When triclinic K2(NO2)(NO3) [P1] is calculated with evGW0, the calculated band-gap energy is 7.71 eV.
When monoclinic In11Mo12SbO48 [C2/m] is calculated with r2SCAN+U (remark: the magnetic order is undecided), the magnetization M is 0.03 μ_B/atom.
When monoclinic AuTa3O8 [P21/c] is calculated with DFT-r2SCAN, the mean atomic volume is 12.7 Å³ per atom.
When monoclinic chromium(II) phosphate [P21/c] is calculated with r2SCAN+U+rVV10, the max. atomic moment is 3.15 μB, the saturation magnetic polarisation Js is 0.00 T and the energy by which FM order is favored over the best competing order is -22 meV per magnetic atom.
We ran r2SCAN+rVV10 on tetragonal NaNd5Se8 [I-4] and found that its mean atomic volume is 25.2 Å³ per atom.
We ran r2SCAN+rVV10 on cubic holmium phosphide [Fm-3m] and found that its mean atomic volume is 22.1 Å³ per atom. Experiment gives it a volume of 22.26 Å³/atom (diffraction).
When Eu2CoAl4Si2 [I4/mmm] is calculated with DFT-r2SCAN, the mean atomic volume is 19.0 Å³ per atom.
When triclinic Fe7Al12 [P-1] is calculated with DFT-r2SCAN, the max. atomic moment is 2.40 μB, the saturation magnetic polarisation Js is 0.00 T, the absolute value of the spin polarization at EF is 0.00 % and the energy by which FM order is favored over the best competing order is -6 meV per magnetic atom.
We ran r2SCAN+rVV10 on tetragonal HgBeSe2 [P-4m2] and found that its volumetric mass density is 6.83 g/cc, its energy relative to competing phases is 81 meV/atom and its cohesive energy is 3.03 eV per atom.
We ran DFT-r2SCAN on tetragonal BaIr2Zn2 [I4/mmm] and found that its formation enthalpy is -0.26 eV per atom.
We ran G0W0 from r2SCAN on monoclinic TmAgW2O8 [P2/c] (remark: 4f levels left out) and found that its calculated G₀W₀ gap is 3.42 eV.
When B3 beryllium selenide is calculated with r2SCAN+rVV10, the splitting between the lowest and next conduction bands at the conduction band minimum is 1.58 eV, the minimum energy spacing between the highest and second-highest valence bands near the band edge is 0.00 eV, the mh* along the lightest direction is 0.55 m_0, the hole effective mass in the heaviest direction is 0.55 m_0, the depth of the highest opposite-spin valence state below the valence band maximum is 0.00 eV and the splitting between the top two valence bands at the VBM is 0.00 eV.
We ran DFT-r2SCAN on cubic Ca19Ag8N7 [Fm-3m] and found that its modulus of rigidity (G) is 23 GPa and its modulus of elasticity is 59 GPa.
When the orthorhombic SrGeSe2 (110) surface [Pmc21] is calculated with HSE06, as a correction to r2SCAN+rVV10 (remark: about 0.4 eV more on a face of like energy), the HSE06 E_vac − E_VBM at the most stable surface is 4.45 eV and the depth of the HSE06 conduction band minimum below the vacuum level is 3.34 eV.
We ran DFT-r2SCAN on CaLaFeTiO6 [P21] and found that its modulus of rigidity (G) is 88 GPa and its modulus of elasticity is 224 GPa.
When hexagonal SrCu4Si [P-6m2] is calculated with DFT-r2SCAN, the magnetization M is 0.00 μ_B/atom.